Computed values

compound  symmetry  system  theory  remark  result  experimental value
magnesium gallium sulfide MgGa2S4  C2/c  -  revPBE+D3  -  lattice constant a 12.513 Å; b-axis length 22.425 Å; length of lattice vector c 6.361 Å; unit-cell angle β 108.75 deg  -
LuNi2B2C  I4/mmm  -  optB88-vdW  -  modulus of elasticity in shear (isotropic) 74.0 GPa; Young's modulus (isotropic average) 197 GPa; isotropic Poisson's ratio 0.328; elastic tensor component C11 277 GPa; elastic tensor component C12 162 GPa; elastic tensor component C13 132 GPa  C11 293.9 GPa (77 K, ultrasonic phase method), C12 163.4 GPa (77 K, ultrasonic phase method)
magnesium tantalum oxide MgTa2O6  P42/mnm  -  r²SCAN+D3  -  formation energy -3.15 eV/atom  -
olivine LiFePO4  -  -  r²SCAN  -  spin magnetic moment of Fe 3.39 Bohr magnetons  ordered moment 3.8 μB (olivine, for Fe, neutron diffraction)
Na2Ga2GeS6  Fdd2  -  PBE0  -  formation energy -0.94 eV/atom  -
rock-salt BaSe  -  geometry: r2SCAN-rVV10  DD-RSH-CAM with spin-orbit coupling  -  calculated VBM–CBM gap 3.29 eV  band gap 3.42 eV (NaCl structure, 2 K, indirect, X-Gamma)
lanthanum telluride La3Te4  I-43d  -  HSE06  -  lattice constant a 9.651 Å  a = 9.628 Å (diffraction)
β-NaBH4  P42/nmc  -  r²SCAN+D4  -  calculated minimum direct energy gap 6.88 eV  -
thallium mercury sulfide Tl2Hg3S4  C2/c  -  r²SCAN+rVV10  -  formation energy -0.31 eV/atom  -
hcp Co  P63/mmc  -  r²SCAN  -  volume per atom 10.6 A^3/atom  volume 11.07 Å³/atom (diffraction)
Li2In2GeS6  Cc  single point on the r2SCAN geometry  HSE06 with spin-orbit coupling  -  calculated VBM–CBM gap 3.12 eV  band gap 3.45 eV
filled skutterudite PrFe4P12  -  -  r²SCANh  4f moments left out  net spin moment 0.03 μB per atom  -
monazite-type SrSeO4  -  -  r²SCANh  -  formation energy -1.86 eV/atom  formation enthalpy -1143 kJ/mol (298 K)
TlSe-type TlInSe2  -  -  HSE06, corrected for spin-orbit coupling  -  formation energy -0.58 eV/atom  -
Mn7SiO12  I41/acd  -  revTPSS  -  lattice constant a 9.464 Å; length of lattice vector c 18.651 Å  a = 9.432, c = 18.703 Å (cell quoted from de Villiers)
tetragonal BaMoO4  -  single point on the r2SCAN geometry  HSE06 with spin-orbit coupling  -  calculated VBM–CBM gap 5.58 eV  optical gap 4.5 eV (scheelite, powder, ball-milled 5 h at 500 rpm, crystallite size 24 nm, UV-Vis absorption)